Simulation summary

We ran PBE+D3(BJ) on rock-salt AgCl in Fm-3m (+2% biaxial strain in the (001) plane) and found that its mean atomic volume is 21 Å^3/atom. Experimentally, unstrained AgCl (Fm-3m) has a volume of 21.33 Å³/atom (diffraction).

When Cu5FBr4 in I4/mmm (3 GPa) is calculated with GFN1-xTB (tight binding), the mean atomic volume is 19 Å^3/atom.

When HfO2 in P42/nmc (+2.4% uniaxial strain along [001]) is calculated with MACE-MPA-0+D3(BJ) (machine-learned potential), the mean atomic volume is 11 Å^3/atom. Measurements on unstrained HfO2 (P21/c) find a volume of 11.53 Å³/atom (diffraction).

When InAl3N4 in P3m1 ((0001) in-plane biaxial strain of -1.5%) is calculated with PBE, the mean atomic volume is 12 Å^3/atom.

When GaBN2 in Pmm2 is calculated with r2SCAN+rVV10, the mean atomic volume is 11 Å^3/atom.

We ran SevenNet-l3i5 (machine-learned potential) on beta-Si3N4 ((0001) in-plane biaxial strain of +1.2%) and found that its mean atomic volume is 11 Å^3/atom. When unstrained Si3N4 (P63/m) is measured, the volume is 10.39 Å³/atom (200 K, diffraction).

When Hf3Ni2Si3 in Cmcm (+0.8% biaxial strain in the (010) plane) is calculated with SevenNet-0 (machine-learned potential), the mean atomic volume is 15 Å^3/atom. Experiment gives unstrained Hf3Ni2Si3 (Cmcm) a volume of 15.35 Å³/atom (diffraction).

When Re4As6S3 in R3m (-2% axial strain in the [11-20] direction) is calculated with MACE-MPA-0 (machine-learned potential), the mean atomic volume is 19 Å^3/atom.

We ran PBEsol on orthorhombic PbCl2 and found that its mean atomic volume is 26 Å^3/atom. Measurements on it find a volume of 25.91 Å³/atom (diffraction).

We ran PET-OMat-S (machine-learned potential) on GaAlSb2 in P3m1 and found that its mean atomic volume is 30 Å^3/atom.

When MgZnAsF in P3m1 is calculated with PBE+D3(BJ)-ATM, the mean atomic volume is 20 Å^3/atom.

When SmSbTe in P4/nmm (+3% biaxial strain in the (110) plane) is calculated with PBE, the mean atomic volume is 32 Å^3/atom.

When AgZnF3 in Cmcm (16 GPa) is calculated with SevenNet-0 (machine-learned potential), the mean atomic volume is 11 Å^3/atom. Experimentally, AgZnF3 (Pm-3m) at ambient pressure has a volume of 11.77 Å³/atom (diffraction).

When ScIn3O6 in R3 (-1% axial strain in the [11-20] direction) is calculated with LDA, the mean atomic volume is 12 Å^3/atom.

When Sb2Fe2P3Cl3 in Pmm2 is calculated with PBEsol, the mean atomic volume is 20 Å^3/atom.

We ran rVV10 on TiAlI6 in R3 and found that its mean atomic volume is 36 Å^3/atom.

When HfNbO4 in P-4m2 (3 GPa) is calculated with PET-OMat-S (machine-learned potential), the mean atomic volume is 11 Å^3/atom.

We ran PBE on TiV2NbO8 in C2/m ((010) in-plane biaxial strain of -0.5%) and found that its mean atomic volume is 11 Å^3/atom.

When Sn2Si3 in Cm ((001) in-plane biaxial strain of +2%) is calculated with GFN1-xTB (tight binding), the mean atomic volume is 26 Å^3/atom.

When BaYCu2O5 in P4/mmm (-0.75% biaxial strain in the (001) plane) is calculated with r2SCAN, the mean atomic volume is 12 Å^3/atom.

When FeAu2Ni in P4/mmm is calculated with MACE-MPA-0 (machine-learned potential) (remark: not the ground state), the mean atomic volume is 15 Å^3/atom.

We ran PBEsol on Ba3ZrTi2O9 in P4/mmm and found that its mean atomic volume is 13 Å^3/atom.

We ran r2SCAN on AgIn in Pm-3m and found that its mean atomic volume is 21 Å^3/atom.

We ran PET-OMAD-S (machine-learned potential) on Y10Ge3Si3 in P-62m (-2.25% uniaxial strain along [0001]) and found that its mean atomic volume is 24 Å^3/atom.

When wurtzite SiGe is calculated with LDA, the mean atomic volume is 21 Å^3/atom.

We ran PET-OMat-S (machine-learned potential) on FePtNi4 in P3m1 ((0001) in-plane biaxial strain of +1%) and found that its mean atomic volume is 12 Å^3/atom.

We ran PBEsol on CdHgSTe in R3m (0.5 GPa) and found that its mean atomic volume is 29 Å^3/atom.

When Pd2CuBi in P-6m2 is calculated with PW91, the mean atomic volume is 20 Å^3/atom.

When GeSi2N4 in P2_1/m is calculated with PET-OMat-S (machine-learned potential), the mean atomic volume is 11 Å^3/atom.

When In2GaAs3 in P3m1 is calculated with PBE, the mean atomic volume is 28 Å^3/atom.

When Ge5SSe4 in R-3m is calculated with PBEsol, the mean atomic volume is 21 Å^3/atom.

When ZrHfSe4 in Pmmn is calculated with PBE, the mean atomic volume is 24 Å^3/atom.